First-principles data

Measurements on Li3AlH6 (R-3) find a volume of 8.94 Å³/atom (diffraction). Within r2SCAN meta-GGA, Li3AlH6 (space group R-3) is found to have a mean atomic volume of 8.7 Å³/atom.
Within r2SCANh, Ba2Cd(BO3)2 (space group C2/m) is found to have a calculated electronic band gap of 4.89 eV.
Within DFT (PBE), Pt2PdSi (space group Pnma) is found to have a rigidity modulus of 40.8 GPa and a Young modulus of 114 GPa.
Within vdW-DF-cx, Pb2TeBr2 (space group R-3m) is found to have a ρ_calc of 6.71 g/cc.
ZrTi2O3 (space group P-62m) was studied in DFT (PBE), where its ρ_calc equals 5.82 g/cc, its E_compound − E_competing phases equals 65 meV per atom, its crystal binding energy relative to isolated atoms equals 6.90 eV per atom and its electronic DOS g(E_F) equals 0.12 per eV per atom.
Experiment gives As2O3 (cubic, Fd-3m) a density of 3.86 g/cm³. arsenic(III) oxide (space group C2) was studied in r2SCAN+D4, where its ρ_calc equals 3.92 g/cc.
Within PBE0, MgHfF6 (space group P312) is found to have a calculated electronic band gap of 10.75 eV.
Na3Fe2PdO6 (space group C2/m) was studied in r2SCAN+U, where its maximum local magnetic moment equals 4.00 μ_B and its energy change from FM to the most stable non-FM ordering equals -1 meV per magnetic atom.
Within r2SCAN meta-GGA, Na2GaAlTe4 (space group I-42m) is found to have a magnetic moment of 0.00 μ_B/atom.
Within r2SCAN+rVV10, TlAlCr2O8 (space group C2/m) is found to have a ρ_calc of 4.45 g/cc, an E_compound − E_competing phases of -29 meV per atom and a crystal binding energy relative to isolated atoms of 5.10 eV per atom.
Within r2SCAN meta-GGA, EuRu2As2 (space group I4/mmm) is found to have a K_0 of 81 GPa.
In experiments on U2Co3Si5 (Ibam), the density is 8.79 g/cm³ (X-ray density, X-ray diffraction). U2Co3Si5 (space group Ibam) was studied in r2SCAN meta-GGA, where its ρ_calc equals 8.91 g/cc, its E_compound − E_competing phases equals -11 meV per atom, its crystal binding energy relative to isolated atoms equals 5.41 eV per atom and its electronic DOS g(E_F) equals 0.36 per eV per atom.
CsLiVTe2 (space group I-4m2) was studied in DFT (PBE), where its mean atomic volume equals 32.9 Å³/atom.
Within r2SCAN meta-GGA, LiHoS2 (space group R-3m) is found to have an E_form of -2.13 eV per atom.
Within HSE06 hybrid DFT, Na2P3 (space group Fmmm) is found to have a calculated minimum direct band gap of 0.90 eV.
Zr3AlO (space group Pm-3m) was studied in DFT (PBEsol), where its magnetic moment equals 0.00 μ_B/atom.